First-principles data

According to an independent-particle absorption spectrum (r2SCAN+rVV10, shifted to HSE06's gap), 2H-tin disulfide has a birefringence at a wavelength of 589 nm of 0.105, a n(589 nm) of 2.84 and a calculated offset of the absorption edge above E$_{g}$ of 0.45 eV. As measured, it has a size of the birefringence of 0.69 (CdI2 type, single crystal, at 690 nm) and a refractive index of 2.72 (CdI2 type, single crystal, at 2100 nm, in the basal plane, 300 K, reflectivity).
At the an independent-particle absorption spectrum (r2SCAN+rVV10, shifted to HSE06's gap) level, InGa3Se4 (R3m) shows a birefringence at a wavelength of 589 nm of 0.012, a n(589 nm) of 2.94 and a calculated offset of the absorption edge above E$_{g}$ of 0.21 eV.
At the an independent-particle absorption spectrum (r2SCAN, shifted to HSE06's gap) level, triclinic F8 Hg3 Mo1 O2 Ti1 (P1) shows a birefringence at a wavelength of 589 nm of 0.672, a n(589 nm) of 2.08 and a calculated offset of the absorption edge above E$_{g}$ of 0.11 eV.
At the an independent-particle absorption spectrum (r2SCAN+rVV10, shifted to HSE06's gap) level, Cd2P2Se6 (R-3) shows a birefringence at a wavelength of 589 nm of 0.414, a n(589 nm) of 2.94 and a calculated offset of the absorption edge above E$_{g}$ of 0.62 eV.
According to an independent-particle absorption spectrum (r2SCAN, shifted to HSE06's gap), monoclinic TiTa$_{2}$O$_{7}$ (No. 8) has a birefringence at a wavelength of 589 nm of 0.056, a n(589 nm) of 2.17 and a calculated offset of the absorption edge above E$_{g}$ of 0.16 eV. Experiment gives TiTa2O7 (alloy, C2/m) a refractive index of 2.29 (at 589 nm, spectroscopic ellipsometry).
At the an independent-particle absorption spectrum (r2SCAN+rVV10, shifted to HSE06's gap) level, PtSi3P2 (P1) shows a birefringence at a wavelength of 589 nm of 0.784, a n(589 nm) of 5.04 and a calculated offset of the absorption edge above E$_{g}$ of 0.76 eV.
At the an independent-particle absorption spectrum (r2SCAN, shifted to HSE06's gap) level, trigonal Rb$_{2}$OTe (No. 150) shows a birefringence at a wavelength of 589 nm of 0.053, a n(589 nm) of 2.06 and a calculated offset of the absorption edge above E$_{g}$ of 0.06 eV.
At the an independent-particle absorption spectrum (r2SCAN+rVV10, shifted to HSE06's gap) level, tetragonal SrTiCl$_{6}$ (No. 84) shows a birefringence at a wavelength of 589 nm of 0.041, a n(589 nm) of 2.01 and a calculated offset of the absorption edge above E$_{g}$ of 0.09 eV.
At the an independent-particle absorption spectrum (r2SCAN, shifted to HSE06's gap) level, rhombohedral ZnGeP$_{2}$S$_{6}$ (No. 146) shows a birefringence at a wavelength of 589 nm of 0.491, a n(589 nm) of 2.80 and a calculated offset of the absorption edge above E$_{g}$ of 0.57 eV.
According to an independent-particle absorption spectrum (r2SCAN+rVV10, shifted to HSE06's gap), chalcopyrite CdGeP2 (I-42d) has a birefringence at a wavelength of 589 nm of 0.026, a n(589 nm) of 3.77 and a calculated offset of the absorption edge above E$_{g}$ of 0.20 eV. As measured, it has a size of the birefringence of 0.0551 (at 850 nm, optically positive, prism) and a refractive index of 3.15 (chalcopyrite, at 10600 nm).
According to an independent-particle absorption spectrum (r2SCAN+rVV10, shifted to HSE06's gap), orthorhombic Na$_{2}$Te$_{2}$ (sodium ditelluride) (No. 55) has a birefringence at a wavelength of 589 nm of 4.368, a n(589 nm) of 4.68 and a calculated offset of the absorption edge above E$_{g}$ of 1.06 eV.
According to an independent-particle absorption spectrum (r2SCAN, shifted to HSE06's gap), monoclinic Sr$_{8}$Al$_{12}$O$_{21}$Te$_{2}$ (No. 8) has a birefringence at a wavelength of 589 nm of 0.166, a n(589 nm) of 1.98 and a calculated offset of the absorption edge above E$_{g}$ of 0.18 eV.
According to an independent-particle absorption spectrum (r2SCAN+rVV10, shifted to HSE06's gap), tetragonal KCuZnS$_{2}$ (No. 119) has a birefringence at a wavelength of 589 nm of 0.065, a n(589 nm) of 2.36 and a calculated offset of the absorption edge above E$_{g}$ of 0.09 eV.
According to an independent-particle absorption spectrum (r2SCAN, shifted to HSE06's gap), orthorhombic CsF$_{3}$ (cesium trifluoride) (No. 63) has a birefringence at a wavelength of 589 nm of 0.898, a n(589 nm) of 1.84 and a calculated offset of the absorption edge above E$_{g}$ of 0.03 eV.
At the an independent-particle absorption spectrum (r2SCAN+rVV10, shifted to HSE06's gap) level, Janus SnSeS (No. 156) shows a birefringence at a wavelength of 589 nm of 0.092, a n(589 nm) of 3.27 and a calculated offset of the absorption edge above E$_{g}$ of 0.58 eV.
According to an independent-particle absorption spectrum (r2SCAN+rVV10, shifted to HSE06's gap), orthorhombic Sn$_{2}$SeS (No. 31) has a birefringence at a wavelength of 589 nm of 1.110, a n(589 nm) of 5.02 and a calculated offset of the absorption edge above E$_{g}$ of 0.45 eV.
At the an independent-particle absorption spectrum (r2SCAN, shifted to HSE06's gap) level, trigonal B$_{3}$P$_{4}$N$_{3}$Se$_{2}$ (No. 143) shows a birefringence at a wavelength of 589 nm of 0.020, a n(589 nm) of 2.09 and a calculated offset of the absorption edge above E$_{g}$ of 0.24 eV.
At the an independent-particle absorption spectrum (r2SCAN, shifted to HSE06's gap) level, tetragonal Ba$_{3}$Ti$_{2}$O$_{7}$ (No. 139) shows a birefringence at a wavelength of 589 nm of 0.043, a n(589 nm) of 2.26 and a calculated offset of the absorption edge above E$_{g}$ of 0.09 eV.
According to an independent-particle absorption spectrum (r2SCAN+rVV10, shifted to HSE06's gap), orthorhombic LiGe$_{2}$N$_{3}$ (No. 36) has a birefringence at a wavelength of 589 nm of 0.008, a n(589 nm) of 2.21 and a calculated offset of the absorption edge above E$_{g}$ of 0.46 eV.
At the an independent-particle absorption spectrum (r2SCAN+rVV10, shifted to HSE06's gap) level, K3Cu2AuAs2 (C2/m) shows a birefringence at a wavelength of 589 nm of 1.085, a n(589 nm) of 3.54 and a calculated offset of the absorption edge above E$_{g}$ of 0.05 eV.
At the an independent-particle absorption spectrum (r2SCAN+rVV10, shifted to HSE06's gap) level, orthorhombic BaTa$_{2}$S$_{4}$ (No. 25) shows a birefringence at a wavelength of 589 nm of 1.519, a n(589 nm) of 3.87 and a calculated offset of the absorption edge above E$_{g}$ of 0.34 eV.
According to an independent-particle absorption spectrum (r2SCAN+rVV10, shifted to HSE06's gap), TaNbCl8 (C2) has a birefringence at a wavelength of 589 nm of 0.481, a n(589 nm) of 2.34 and a calculated offset of the absorption edge above E$_{g}$ of 0.54 eV.
According to an independent-particle absorption spectrum (r2SCAN, shifted to HSE06's gap), triclinic Hg$_{8}$Sb$_{3}$O$_{4}$F$_{15}$ (No. 2) has a birefringence at a wavelength of 589 nm of 0.422, a n(589 nm) of 1.95 and a calculated offset of the absorption edge above E$_{g}$ of 0.47 eV.
According to an independent-particle absorption spectrum (r2SCAN, shifted to HSE06's gap), In2W2O7 (P-1) has a birefringence at a wavelength of 589 nm of 0.722, a n(589 nm) of 2.79 and a calculated offset of the absorption edge above E$_{g}$ of 0.11 eV.
According to an independent-particle absorption spectrum (r2SCAN+rVV10, shifted to HSE06's gap), orthorhombic BaCu$_{2}$S$_{2}$ (No. 62) has a birefringence at a wavelength of 589 nm of 0.251, a n(589 nm) of 3.04 and a calculated offset of the absorption edge above E$_{g}$ of 0.15 eV.
According to an independent-particle absorption spectrum (r2SCAN+rVV10, shifted to HSE06's gap), cubic SnWO$_{4}$ (tin tungstate) (No. 198) has a birefringence at a wavelength of 589 nm of 0.000, a n(589 nm) of 2.18 and a calculated offset of the absorption edge above E$_{g}$ of 0.02 eV.
At the an independent-particle absorption spectrum (r2SCAN, shifted to HSE06's gap) level, Sr2P2Se6 (P21/c) shows a birefringence at a wavelength of 589 nm of 0.093, a n(589 nm) of 2.55 and a calculated offset of the absorption edge above E$_{g}$ of 0.18 eV.
According to an independent-particle absorption spectrum (r2SCAN+rVV10, shifted to HSE06's gap), Ca2ZnN2 (I4/mmm) has a birefringence at a wavelength of 589 nm of 0.699, a n(589 nm) of 2.61 and a calculated offset of the absorption edge above E$_{g}$ of 0.98 eV.
According to an independent-particle absorption spectrum (r2SCAN+rVV10, shifted to HSE06's gap), LiNbO2 (P63/mmc) has a birefringence at a wavelength of 589 nm of 1.347, a n(589 nm) of 3.13 and a calculated offset of the absorption edge above E$_{g}$ of 0.00 eV.
At the an independent-particle absorption spectrum (r2SCAN+rVV10, shifted to HSE06's gap) level, orthorhombic Al$_{3}$AsSe$_{2}$S (No. 38) shows a birefringence at a wavelength of 589 nm of 0.015, a n(589 nm) of 2.53 and a calculated offset of the absorption edge above E$_{g}$ of 0.71 eV.
At the an independent-particle absorption spectrum (r2SCAN+rVV10, shifted to HSE06's gap) level, triclinic SrSbBr$_{2}$F$_{5}$ (No. 2) shows a birefringence at a wavelength of 589 nm of 0.889, a n(589 nm) of 2.13 and a calculated offset of the absorption edge above E$_{g}$ of 0.08 eV.
According to an independent-particle absorption spectrum (r2SCAN+rVV10, shifted to HSE06's gap), orthorhombic C$_{3}$N$_{4}$ (carbon nitride) (No. 63) has a birefringence at a wavelength of 589 nm of 0.919, a n(589 nm) of 2.25 and a calculated offset of the absorption edge above E$_{g}$ of 0.98 eV.